Calculated properties

formula & space group & system & theory & result & observed \\
\hline
hawleyite (CdS) & - & +1.2% biaxial strain parallel to (001) & PBEsol & density 4.809 g/cm³; mean distance to the nearest neighbour 2.531 Å; shortest distance from Cd to its first shell of neighbours 2.531 Å; longest distance from Cd to its first shell of neighbours 2.531 Å; strain normal to the (001) plane -1.808 % & unstrained CdS (cubic, F-43m): density = 4.82 g/cm³ \\
TaMo & Pm3̄m & 1/1 SL & PBEsol & density 14.10 g/cm³; mean distance to the nearest neighbour 2.767 Å; lattice constant a 3.195 Å; mean distance from Mo to its 8 nearest neighbours 2.767 Å; mean distance from Ta to its 8 nearest neighbours 2.767 Å & - \\
TaNb₃ & P4/mmm & - & PBEsol & density 10.87 g/cm³; mean distance to the nearest neighbour 2.833 Å; lattice constant a 3.271 Å; lattice constant c 6.562 Å; mean distance from the Nb site to its first shell of neighbours 2.981 Å & - \\
CuS₂ & Pnnm & - & PBEsol & density 4.489 g/cm³; mean distance to the nearest neighbour 2.158 Å; lattice constant a 4.641 Å; lattice constant b 5.742 Å; lattice constant c 3.544 Å; mean distance from the Cu site to its 6 nearest neighbours 2.404 Å & CuS2 (pyrite type, Pa-3): density = 4.24 g/cm³ \\
half-Heusler LiZnAs & F-43m & - & PBEsol & density 4.805 g/cm³; mean distance to the nearest neighbour 2.547 Å; lattice constant a 5.882 Å; mean distance from the As site to its 8 nearest neighbours 2.547 Å & density = 4.58 g/cm³ (zincblende), a = 5.924 Å (fluorite) \\
Sc₂AlN₃ & P3̄m1 & - & PBEsol & density 4.315 g/cm³; mean distance to the nearest neighbour 2.152 Å; lattice constant a 3.074 Å; lattice constant c 7.473 Å; mean distance from the Al site to its 6 nearest neighbours 2.102 Å & - \\
Nb₂AlC MAX phase & P6₃/mmc & - & PBEsol & density 6.516 g/cm³; mean distance to the nearest neighbour 2.340 Å; lattice constant a 3.091 Å; lattice constant c 13.85 Å; mean distance from the Al site to its 12 nearest neighbours 2.973 Å & density = 6.44 g/cm³ (ceramic), a = 3.107, c = 13.888 Å (X-ray diffraction) \\
body-centered cubic V & - & -0.75% biaxial strain parallel to (110) & PBEsol & density 6.566 g/cm³; mean distance to the nearest neighbour 2.543 Å; shortest distance from V to its first shell of neighbours 2.543 Å; longest distance from V to its first shell of neighbours 2.573 Å; strain normal to the (110) plane 1.049 % & unstrained V (Im-3m): density = 6.1 g/cm³ (293 K) \\
antiperovskite Sc₃InC & Pm3̄m & - & PBEsol & density 4.750 g/cm³; mean distance to the nearest neighbour 2.440 Å; lattice constant a 4.506 Å; mean distance from the C site to its 6 nearest neighbours 2.253 Å & a = 4.54 Å (powder) \\
V₂C & P3̄m1 & - & PBEsol & density 5.964 g/cm³; mean distance to the nearest neighbour 2.004 Å; lattice constant a 2.859 Å; lattice constant c 4.479 Å; mean distance from the V site to its 3 nearest neighbours 2.004 Å & density = 5.75 g/cm³ (Mo2C type, x-ray), a = 2.906, c = 4.597 Å (Mo2C type, pseudohexagonal) \\
IrPt₃ & Pm3̄m & - & PBEsol & density 21.90 g/cm³; mean distance to the nearest neighbour 2.752 Å; lattice constant a 3.892 Å; mean distance from Pt to its 12 nearest neighbours 2.752 Å; mean distance from Ir to its 12 nearest neighbours 2.752 Å & - \\
O3-NaRhO₂ & R3̄m & - & PBEsol & density 6.118 g/cm³; mean distance to the nearest neighbour 2.138 Å; lattice constant a 3.122 Å; lattice constant c 15.23 Å; mean distance from the Rh site to its 6 nearest neighbours 2.060 Å & a = 3.097, c = 15.527 Å (diffraction) \\
AgGaTe2 & I-42d & - & PBEsol & density 6.025 g/cm³; mean distance to the nearest neighbour 2.663 Å; lattice constant a 6.270 Å; lattice constant c 12.14 Å; mean distance from the Te site to its 4 nearest neighbours 2.687 Å & density = 6.05 g/cm³ (chalcopyrite, X-ray), a = 6.301, c = 11.96 Å (chalcopyrite, 298 K) \\
ZnO & F-43m & -1.2% biaxial strain in the (001) plane & PBEsol & density 5.740 g/cm³; mean distance to the nearest neighbour 1.970 Å; shortest distance from Zn to its first shell of neighbours 1.970 Å; longest distance from Zn to its first shell of neighbours 1.970 Å; strain normal to the (001) plane 1.835 % & unstrained ZnO (wurtzite, P63mc): density = 5.67 g/cm³ (300 K) \\
fcc Ca & Fm-3m & - & PBEsol & density 1.640 g/cm³; mean distance to the nearest neighbour 3.857 Å; lattice constant a 5.455 Å; mean distance from the Ca site to its 12 nearest neighbours 3.857 Å & density = 1.54 g/cm³ (fcc, 293 K, macroscopic), a = 5.582 Å (293 K) \\
zinc blende AlP & F4̄3m & - & PBEsol & density 2.353 g/cm³; mean distance to the nearest neighbour 2.368 Å; lattice constant a 5.469 Å; mean distance from the P site to its 4 nearest neighbours 2.368 Å & density = 2.4 g/cm³ (cubic, 300 K), a = 5.45 Å (300 K) \\
CaBr₂ & Fm3̄m & - & PBEsol & density 3.795 g/cm³; mean distance to the nearest neighbour 3.051 Å; lattice constant a 7.047 Å; mean distance from the Br site to its 4 nearest neighbours 3.051 Å & CaBr2 (Pnnm): density = 3.353 g/cm³ (given as specific gravity) \\
SnSi₇ & R3m & - & PBEsol & density 3.028 g/cm³; mean distance to the nearest neighbour 2.374 Å; lattice constant a 3.932 Å; lattice constant c 38.74 Å; mean distance from the Sn site to its 4 nearest neighbours 2.522 Å & - \\
ZnSe & P6₃/mmc & - & PBEsol & density 6.466 g/cm³; mean distance to the nearest neighbour 2.647 Å; lattice constant a 3.754 Å; lattice constant c 6.075 Å; shortest distance from Zn to another atom 2.647 Å & ZnSe (F-43m): density = 5.26 g/cm³ (300 K) \\
NbIr3 & Pm-3m & - & PBEsol & density 19.04 g/cm³; mean distance to the nearest neighbour 2.743 Å; lattice constant a 3.880 Å; mean distance from the Nb site to its 12 nearest neighbours 2.743 Å & density = 18.8 g/cm³ (L12), a = 3.893 Å (diffraction) \\
ringwoodite (Mg₂SiO₄) & - & under uniaxial strain of +2.4% in the [001] direction & PBEsol & density 3.504 g/cm³; mean distance to the nearest neighbour 1.785 Å; shortest distance from Si to its first shell of neighbours 1.677 Å; longest distance from Si to its first shell of neighbours 1.677 Å; mean transverse strain -0.578 % & unstrained Mg2SiO4 (ringwoodite, Fd-3m): density = 3.56 g/cm³ (calculated (X-ray) density, Mg end-member) \\
hcp Ti & - & - & PBEsol & density 4.766 g/cm³; mean distance to the nearest neighbour 2.840 Å; lattice constant a 2.896 Å; lattice constant c 4.592 Å; mean distance from the Ti site to its 12 nearest neighbours 2.868 Å & density = 4.51 g/cm³ (α, hexagonal close-packed, 298 K), a = 2.951 Å (alpha, hcp, powder, XRD) \\
TaV₂CN₂ & P3m1 & - & PBEsol & density 9.528 g/cm³; mean distance to the nearest neighbour 2.092 Å; lattice constant a 2.830 Å; lattice constant c 8.113 Å; mean distance from the V site to its 6 nearest neighbours 2.082 Å & - \\
rock salt NbC & - & +0.8% biaxial strain parallel to (001) & PBEsol & density 7.809 g/cm³; mean distance to the nearest neighbour 2.218 Å; shortest distance from Nb to its first shell of neighbours 2.218 Å; longest distance from Nb to its first shell of neighbours 2.243 Å; strain normal to the (001) plane -0.328 % & unstrained NbC (Fm-3m): density = 7.6 g/cm³ (given as specific gravity) \\